Formula	Space group	Case	Theory	Remark	Result	experiment
PbGeTeO6	P-6c2	-	HSE06+BSE	-	real part of the complex refractive index at 589 nm with excitonic effects 2.175	-
L12 Pt$_3$Sn	-	[111] axis strained uniaxially by +1%	DFT-r2SCAN	-	lattice parameter a 4.030 angstrom; crystallographic density D$_x$ 17.87 g cm⁻³; average distance from each atom to its closest neighbor 2.837 angstrom; shortest Pt–neighbor distance in the first coordination shell 2.837 angstrom; distance from platinum to the furthest atom in its first coordination sphere 2.862 angstrom; mean ε$_{trans}$ -0.342 %	unstrained Pt3Sn (Pm-3m): a = 4 Å (diffraction)
Ta$_3$WFe$_2$	P4/mmm, tetragonal	-	TM	-	average DOS within approximately ±0.2 eV of the Fermi level 0.776 states/eV per atom; spin polarisation in the vicinity of the Fermi level 32.76 %; highest spin magnetic moment among all atomic sites 1.066 μB	-
ScNbO$_4$ (scandium niobate)	Cmmm, orthorhombic	[100] axis strained uniaxially by +0.8%	DSH	-	calculated smallest direct gap 4.392 eV	unstrained ScNbO4 (monoclinic wolframite-type, P2/c): band gap 4.8 eV (powder, UV-vis diffuse reflectance)
In$_4$BiAs$_2$Sb	C2, monoclinic	-	PBE0	doubtful: the k-mesh, or the interpolation on it, may be too coarse	calculated VBM–CBM gap 0.58 eV	-
FrNa$_2$LiCu$_2$P$_2$	C2/m, monoclinic	-	DFT-PBEsol	-	volume per atom 23.5 A^3/atom	-
Ti$_3$InN	Pm$\bar{3}$m, cubic	[001] axis strained uniaxially by -0.8%	SevenNet-l3i5+D3(BJ) (machine-learned potential)	-	volume per atom 14.3 A^3/atom	-
YSc$_6$InN$_8$	C2/m, monoclinic	biaxial ε$_∥$ = +3%, (001) plane	DFT-r2SCAN	-	volume per atom 12.6 A^3/atom	-
Ru$_2$NiRhAl$_2$	P4mm, tetragonal	pressurized to 5 GPa	DFT-r2SCAN	-	average DOS within approximately ±0.4 eV of the Fermi level 0.804 states/eV per atom	-
Au2HgSnSSe3	Cm	-	DFT-HSE06	doubtful: the gap is so narrow that the bands may be inverted	hole eff. mass (directional harmonic avg.) 0.119 m_e	-
CaPt$_2$GaPb	P4/nmm, tetragonal	biaxial ε$_∥$ = -2.4%, (001) plane	optB88-vdW	-	average DOS within approximately ±0.2 eV of the Fermi level 0.460 states/eV per atom	-
Fe$_3$Ge	Pm$\bar{3}$m, cubic	[001] axis strained uniaxially by -2%	DFT-r2SCAN	doubtful	strain energy 1.452 meV/atom; σ (uniaxial, tension positive) -2.073 GPa	-